Simulation summary

According to DFT (PBE), zirconium monosulfide (ZrS) in P4/nmm ((100) in-plane biaxial strain of +1%) has a volume of 18.2 Å³ per atom. As measured, unstrained ZrS (P4/nmm) has a volume of 19.88 Å³/atom (diffraction). At the PET-OMAD-S+D3(BJ) (machine-learned potential) level, Cd3SSeTe in Cm (Cm chemical order, 57% hetero-pairs) shows a formation energy per atom of -0.45 eV atom⁻¹. At the r2SCAN meta-GGA level, CrRu3Si4 in R3 shows a near-Fermi-level density of states (DOS, window half-width ≈ 0.2 eV) of 0.309 states/eV per atom, a spin polarization near E_F of -64.95 % and a largest on-site spin moment of 1.812 Bohr magnetons. At the HSE06@PBE level, Ge3Br2I4 in P-3m1 ((0001) in-plane biaxial strain of -1%) shows a computed band gap of 1.79 eV. According to r2SCAN meta-GGA, HfTi2SiO8 in Pmmm (at p = 2.5 GPa) has an a of 2.953 Å, a b lattice parameter of 6.438 Å, a unit-cell edge length c of 6.484 Å, a crystallographic density D_x of 5.796 g cm⁻³, a ⟨d_NN⟩ of 1.897 Å and a shortest Ti–neighbor distance in the first coordination shell of 1.894 Å. According to SevenNet-0 (machine-learned potential), InAlSb2 in P3m1 has a volume of 33.2 Å³ per atom. At the PET-MAD-S 1.6 (machine-learned potential) level, TiCu in P4/nmm ((001) in-plane biaxial strain of -4.5%) shows a lowest zone-centre optic mode frequency (negative when imaginary) of 189.2 1/cm. At the DFT (PBEsol) level, BC8 carbon ((110) in-plane biaxial strain of +1.2%) shows an effective mass of electrons of 0.43 m_0. As measured, unstrained C (diamond, Fd-3m) has an electron mass of 0.386 m_e (single crystal, conductivity, time-resolved cyclotron resonance). According to PBE+U, cubic lead(II) zirconate in Pm-3m has a volume of 14.7 Å³ per atom. As measured, PbZrO3 (Pbam) has a volume of 14.27 Å³/atom (100 K, diffraction). According to CHGNet 0.3.0 (machine-learned potential), SiGeC14 in Imm2 (+0.75% biaxial strain in the (100) plane) has a volume of 6.9 Å³ per atom. At the SevenNet-0+D3(BJ) (machine-learned potential) level, GaAlAs2 in P3m1 ((0001) in-plane biaxial strain of -1%) shows a volume of 22.6 Å³ per atom. At the DFT (PBE) level, a 2D sheet of gallium monosulfide (GaS) (in-plane uniaxial ε = +1.6%, ⊥ shortest lattice translation, other dimensions kept constant) shows an E_strained − E_unstrained of 1.559 meV atom⁻¹ and a uniaxial stress (tension positive) of 1.267 N/m. According to revPBE+D3(BJ), MgZn4O5 in R3m has a formation energy per atom of -1.57 eV atom⁻¹. According to DFT-LDA, SiGe in P3m1 ((11-20) in-plane biaxial strain of +3%) has an E_strained − E_unstrained of 21.17 meV atom⁻¹ and a direction-averaged in-plane stress σ_ip (positive for tension) of 5.123 GPa. According to DFT-LDA, gray selenium (Se) (at p = 4 GPa) (remark: doubtful: the gap is so narrow that the bands may be crossed or inverted) has a computed minimum direct band gap of 0.070 eV. In the lab, Se (P3221) at ambient pressure shows a smallest direct gap of 1.95 eV (at an unstated temperature). According to CHGNet 0.3.0 (machine-learned potential), silver plumbite (Ag2PbO2) in C2/c ((001) in-plane biaxial strain of -1.5%) has a volume of 18.3 Å³ per atom. Measurements on unstrained Ag2PbO2 (C2/c) find a volume of 17.30 Å³/atom (diffraction). At the DFT (PBEsol) level, MgHfH3 in Cmcm shows a crystallographic density D_x of 6.796 g cm⁻³, a ⟨d_NN⟩ of 1.959 Å, an a of 3.179 Å, a b lattice parameter of 12.31 Å, a unit-cell edge length c of 5.141 Å and a mean bond length between the Hf site and its 7 nearest neighbours of 2.003 Å. According to DFT (PBE), Zn3CdS2Te2 in P4/mmm has a near-Fermi-level density of states (DOS, window half-width ≈ 0.2 eV) of 0.329 states/eV per atom. According to rSCAN, titanium aluminium carbide 312 MAX phase has a near-Fermi-level density of states (DOS, window half-width ≈ 0.4 eV) of 0.300 states/eV per atom. At the GFN1-xTB (tight binding) level, WZrS3Se in P3m1 (remark: doubtful: it relaxed to a cell whose proportions differ from the given one's by over 8%) shows an elastic stiffness coefficient c33 of 76.95 GPa, an elastic stiffness coefficient c44 of 8.19 GPa and an isotropic Poisson ratio (VRH) of 0.318. According to DFT (PBEsol), GeSi2C2Sn in P3m1 has a near-Fermi-level density of states (DOS, window half-width ≈ 0.2 eV) of 0.142 states/eV per atom. According to DFT (PBE), manganese selenogallate (MnGa2Se4) in I-42m has an a of 5.528 Å, a unit-cell edge length c of 11.69 Å, a crystallographic density D_x of 4.742 g cm⁻³ and a ⟨d_NN⟩ of 2.474 Å. According to PBEsol+D3(BJ), elemental barium (Ba) in P6/mmm has a computed band gap of 0.00 eV. In experiments on Ba (phase not stated), the band gap is 0 eV (metallic, no gap). At the DFT (PBEsol) level, TiO2 in P3221 (on the lattice of SnO2) shows a lowest zone-centre optic mode frequency (negative when imaginary) of 96.21 1/cm, a mean electronic dielectric constant ε_∞ of 3.983, a n_∞ (orientational average) of 1.996 and a birefringence (n_e − n_o) of 0.140. In the lab, unstrained TiO2 (phase not stated) shows a refractive index of 2.586. In the lab, unstrained TiO2 (rutile, P42/mnm) shows an electronic permittivity of 7.37 (weighted mean over directions) and a size of the birefringence of 0.287 (mean value).